DFT results

At the DFT (r2SCAN) level, a 2D slab of TaWS2Se2 (uniaxial ΔL/L0 = -1.6% along the in-plane direction orthogonal to a shortest lattice vector) shows an average DOS within approximately ±0.2 eV of the Fermi level of 0.393 states/eV per atom, a ΔE vs. the undeformed cell of 3.251 meV/atom and a uniaxial stress as force per unit width (positive for tension) of -1.910 N/m.
According to SevenNet-0 (machine-learned potential), ordered K0.5Rb0.5AlGeO4 (P3) (ε_biax = +3% in the (0001) plane) has a ΔE vs. the undeformed cell of 9.496 meV/atom and an average of the two in-plane principal stresses (tension taken as positive) of 3.011 GPa.
At the DFT (LDA) level, a 2D slab of SnSeTe (strained +2.4% along both in-plane axes) (remark: doubtful) shows a work function of 5.39 eV.
At the DFT-PBE level, ZrGa2-type TiAl2 (uniaxial strain ∥ [100]: -1.2%) shows a cell volume per atom of 15.9 A^3/atom. When unstrained TiAl2 (Cmmm) is measured, the volume is 16.09 Å³/atom (diffraction).
According to LAK, SrCrSi2 (I4/mmm) (P = 4 GPa) has an average DOS within approximately ±0.2 eV of the Fermi level of 0.453 states/eV per atom.
According to HSE06@PBE, ZnBi2SnO6 (R3) has a calculated Eg of 4.31 eV.
At the DFT (r2SCAN) level, In4GaScN6 (Cm) shows a mean distance between the scandium site and the 4 closest atoms of 2.095 Å.
At the PBE+D3(BJ) level, Nb3WSe8 (Imm2) shows a cell volume per atom of 20.8 A^3/atom.
According to EAM (force field), Co3Ag (Pmmm) (-3% biaxial strain in the (001) plane) has a ΔE vs. the undeformed cell of 12.97 meV/atom and an average of the two in-plane principal stresses (tension taken as positive) of -5.212 GPa.
According to MACE-MPA-0 (machine-learned potential), ordered CoGe0.4Si0.6 (C2/m) (ε_biax = -1.5% in the (001) plane) has a ΔE vs. the undeformed cell of 3.581 meV/atom and an average of the two in-plane principal stresses (tension taken as positive) of -3.621 GPa.
At the DFT (r2SCAN) level, BaCu2SnSe4 (Ama2) shows a calculated Eg of 0.63 eV. Measurements on it find a band gap of 1.8 eV.
According to DFT-PBEsol, AlB2-type ZrB2 has an average DOS within approximately ±0.2 eV of the Fermi level of 0.104 states/eV per atom, a shear modulus (VRH average) of 243.0 GPa, a Young's modulus (Voigt–Reuss–Hill average) of 550.9 GPa, a stiffness matrix element C11 of 586.7 GPa, a stiffness matrix element C12 of 57.24 GPa and a stiffness matrix element C13 of 129.3 GPa. Measurements on it find a shear modulus of 225 GPa (298 K, common value for TiB2, ZrB2 and HfB2), a Young's modulus of 500 GPa (298 K, common value for TiB2, ZrB2 and HfB2), a C11 of 567.8 GPa (single crystal, 300 K), a C12 of 57 GPa (hexagonal) and a C13 of 120.5 GPa (single crystal, 300 K).
According to DFT-PBE, Heusler MnNi2Si (remark: doubtful: the average over energy may be far from the value at the Fermi level itself, and can even change the other way) has an average DOS within approximately ±0.4 eV of the Fermi level of 0.641 states/eV per atom.
At the WC level, CoPdNi2 (R3m) shows an average DOS within approximately ±0.2 eV of the Fermi level of 1.260 states/eV per atom, an average band velocity magnitude at EF of 2.869 10⁵ m/s, a spin polarisation near the Fermi level of -70.58 % and a maximum local spin moment of 1.815 μ_B.
At the AM05 level, Co2Al5 (P6_3/mmc) shows a calculated Eg of 0.00 eV.
According to MACE-MPA-0 (machine-learned potential), HfZr2Cr (Pmmm) (ε_biax = -3% in the (010) plane) has a cell volume per atom of 20.1 A^3/atom.
According to PBE0@PBE, CuPt-ordered GaAlAs2 (R3m) has a calculated minimum vertical band gap of 1.964 eV.
According to DFT (r2SCAN), SnSi3C2Ge2 (P3m1) has an average DOS within approximately ±0.2 eV of the Fermi level of 0.208 states/eV per atom.
At the PBE+D3(BJ) level, PbSi3C4 (Pmm2) shows a directionally averaged hole effective mass (harmonic mean) of 0.642 m_0.
According to DFT (r2SCAN), ordered PtGe0.375Si0.625 (Pm) (uniaxial strain ∥ [100]: +2%) has a cell volume per atom of 15.7 A^3/atom.
According to DFT-PBE, ordered CaCl1.5Br0.5 (P-6m2) has a stiffness matrix element C33 of 104.6 GPa and a stiffness matrix element C44 of 4.52 GPa.
At the LAK level, InBi (F-43m) (+3% biaxial strain in the (110) plane, other dimensions held) (remark: doubtful) shows an average DOS within approximately ±0.2 eV of the Fermi level of 0.054 states/eV per atom.
According to DFT (LDA), Sn3S2Se4 (C2/m) (ε_biax = +1.5% in the (100) plane) has a calculated minimum vertical band gap of 0.502 eV.
According to PET-OMat-S (machine-learned potential), CaSn2Pb (P4/mmm) (remark: without LO-TO splitting) has a highest-frequency Γ mode without LO–TO splitting of 162 cm^-1.